Calculated properties

## chalcopyrite CdSnAs2 in #122, Si atom occupying a Sn lattice site (Si_{Sn}), 1 in 10
HSE06 hybrid DFT results
theoretical largest energy gap near the Fermi level: 0.437 eV
theoretical energy gap between occupied and unoccupied states: 0.437 eV
experiment: undoped CdSnAs2 (I-42d): band gap 0.26 eV

## monoclinic Ga4AlN3P2 (100) surface in #5, 15.4 Å film
HISS results
theoretical energy gap: 1.54 eV

## Ba3Pb5O8 in I4mm
HSE06+D3 results
theoretical energy gap: 2.38 eV

## monoclinic ZrTi2SnSe8 in #12, neutral Se monovacancy (V_{Se}) (next to 1 Sn, 1 Ti and 1 Zr), 36-atom cell
r2SCAN+D3(BJ) results
N(E) within ~0.4 eV of EF: 0.159 states/eV per atom

## orthorhombic Ag5Cu in #38
MEAM (force field) results
remark: without LO-TO splitting
highest optical phonon frequency at Γ: 173 cm⁻¹

## monoclinic Fe3Pt6MnNi2 in #12
HSE06 hybrid DFT results
remark: not the ground state
theoretical energy gap: 0.00 eV

## monoclinic Mo3S2SeTe3 in #8, two-dimensional (2D) nanosheet, 1 layer
rVV10 results
theoretical energy gap: 1.20 eV

## monoclinic Mo4P3As5 in #8, Ge atom occupying an As lattice site (Ge_{As}) (site 3 of 5), 1 in 15
r2SCAN+rVV10 results
N(E) within ~0.4 eV of EF: 0.306 states/eV per atom

## ScGeTaO6 in P42nm
GAM results
average high-frequency dielectric constant: 4.896
zero-frequency electronic refractive index (directional average): 2.213
linear birefringence (e-ray index minus o-ray index): 0.122

## hexagonal V4GaGeC2 (11-20) surface in #187, 5.9 Å film
DFT-LDA results
work function Φ: 4.28 eV

## Rb2SeBr4 in I4/mmm, Te substituting for Br, 1 in 16
DFT-LDA results
total magnetic moment per cell: 1 μB
largest atomic spin magnetic moment: 0.574 μB

## tetragonal MoPd7 (100) surface in #139, 9.7 Å film
r2SCAN meta-GGA results
theoretical energy gap: 0.00 eV